Calculated properties

cubic RhCoCuAl (F-43m) by DFT (PBEsol) → V/N 12.1 Å³ per atom
Fe2P (Fm-3m) by DFT (PBE) → magnetic moment per atom 0.73 μB/atom; vs measured: Fe2P (hexagonal, P-62m): saturation moment per atom = 0.98 μB
monoclinic NbTi5O12 (C2/m), (001) plane strained biaxially by -2.4% by DFT (PBEsol) → elastic strain energy 16.65 meV per atom, mean in-plane normal stress in the tension-positive convention -10.50 GPa
tetragonal PbCdSSe (P4/mmm) by RPBE → electronic DOS in a window of about ±0.2 eV centered on the Fermi energy 0.131 states/eV per atom
tetragonal Ga2AlP3 (I-4m2), biaxially strained by -2.4% in the (001) plane, cell otherwise fixed by DFT (PBE) → theoretical min. direct gap 1.841 eV
rhombohedral Ti2Ni2InP (R3m) by r2SCAN meta-GGA → Hill-averaged shear modulus GH 74.32 GPa, E_VRH 190.7 GPa, elastic constant C11 242.0 GPa, elastic constant C12 99.90 GPa, elastic constant C13 96.07 GPa
orthorhombic AlB7N8 (Cmm2), -3% uniaxial deformation along [001], cell otherwise fixed by PBE+D3(BJ) → mean NN distance 1.441 Å, shortest bond length from N to its first coordination sphere 1.370 Å, longest N–neighbour distance in the first coordination sphere 1.482 Å
tetragonal RhCo3Ni4Al8 (P4/mmm), under uniaxial strain of +2.4% in the [001] direction by PET-OMAD-S (machine-learned potential) → elastic strain energy 1.025 meV per atom, uniaxial stress (+ tensile, − compressive) 1.305 GPa
tetragonal NaLaPb2O6 (P4/mmm) by DFT (PBE) (remark: doubtful) → electronic DOS in a window of about ±0.2 eV centered on the Fermi energy 0.052 states/eV per atom
MnP-type iron monophosphide, +1.12% shear, axes [010] and [001] by DFT (PBEsol) (remark: doubtful) → electronic DOS in a window of about ±0.2 eV centered on the Fermi energy 0.267 states/eV per atom
monoclinic GaAl2P3 (Cm) by GFN1-xTB (tight binding) → V/N 21.8 Å³ per atom
ordered SnSe0.5Te1.5, 2D sheet by DFT (PBEsol) → formation energy -0.07 eV/atom
monoclinic GaAl3P3As (Cm), biaxially strained by +2% in the (001) plane, cell otherwise fixed by DFT (PBEsol) → mean NN distance 2.403 Å, shortest bond length from Al to its first coordination sphere 2.380 Å, longest Al–neighbour distance in the first coordination sphere 2.489 Å
rhombohedral copper chromium disulfide (CuCrS2) (R3m) by DFT (PBEsol) (remark: without LO-TO splitting) → highest phonon wavenumber at q = 0 (without LO–TO splitting) 406 1/cm
rhombohedral ordered Ge2.5Si0.5N4 (R-3m), (11-20) plane strained biaxially by +2.25% by HSE06@PBE → theoretical min. direct gap 2.702 eV
Sc2O3 (R-3c), -2% uniaxial strain along [1-100] by DFT (PBEsol) → a-axis lattice constant 5.243 Å, length of lattice vector c 14.21 Å, mass per unit volume 4.006 g cm⁻³, mean NN distance 2.044 Å, shortest bond length from Sc to its first coordination sphere 2.044 Å, longest Sc–neighbour distance in the first coordination sphere 2.190 Å; vs measured: unstrained Sc2O3 (cubic, Ia-3): density = 3.864 g/cm³ (298 K)
cubic Nb2CN (Fd-3m) by r2SCAN meta-GGA → electronic DOS in a window of about ±0.4 eV centered on the Fermi energy 0.338 states/eV per atom, relative energy vs. Imma ordering -14.37 meV per atom
cubic cesium germanium iodide by AM05 → CBM effective mass 0.08 mₑ
Hg4TeSeS2 (Cm) by SevenNet-l3i5 (machine-learned potential) → V/N 30.3 Å³ per atom
rutile TiO2 (P42/mnm), +3% shear strain between [001] and [100] by GFN1-xTB (tight binding) → CBM effective mass 1.15 mₑ; vs measured: unstrained TiO2 (anatase, I41/amd): electron mass = 1 m_e (approximate)
L12 Pt3Ni (Pm-3m) by r2SCAN meta-GGA (remark: not the ground state) → V/N 14.3 Å³ per atom
B2 FeCo (Pm-3m) by r2SCAN meta-GGA (remark: without LO-TO splitting) → highest phonon wavenumber at q = 0 (without LO–TO splitting) 276 1/cm
hexagonal B2NP (P-6m2) by rev-vdW-DF2 → lowest zone-centre optic mode frequency (negative when imaginary) -207.3 1/cm
TaTiO4 (P-421m) by PET-OMat-S (machine-learned potential) → lowest zone-centre optic mode frequency (negative when imaginary) 111.7 1/cm
TaNbW2 (P2/m) by DFT (PBEsol) → lowest zone-centre optic mode frequency (negative when imaginary) 140.5 1/cm
PbCdS2 (R3m) by rSCAN (remark: doubtful: it includes the strain energy of another functional's geometry) → formation energy -0.57 eV/atom
trigonal BAl5N5P (P3m1) by PET-OMAD-S (machine-learned potential) → elastic constant C44 89.72 GPa, Poisson's ratio (Hill) 0.244, polycrystalline longitudinal sound velocity 10.15 km s⁻¹, transverse elastic wave velocity in the polycrystal 5.904 km s⁻¹, Debye characteristic temperature from elastic data 883.1 K
monoclinic silica (SiO2) (C2/c), under uniaxial strain of -1.5% in the [001] direction by DFT (PBE) → V/N 15.3 Å³ per atom; vs measured: unstrained SiO2 (C2/c): volume = 17.22 Å³/atom (diffraction)
trigonal Ge2C (P-3m1) by DFT (PBE) (remark: without LO-TO splitting) → highest phonon wavenumber at q = 0 (without LO–TO splitting) 620 1/cm
monoclinic YNb (Cm) by LAK → theoretical bandgap 0.00 eV
trigonal Li2RhGaO4 (P-3m1) by MACE-MPA-0 (machine-learned potential) → formation energy -1.55 eV/atom
Li2VNbO6 (R-3) by DFT (PBEsol) → theoretical bandgap 1.27 eV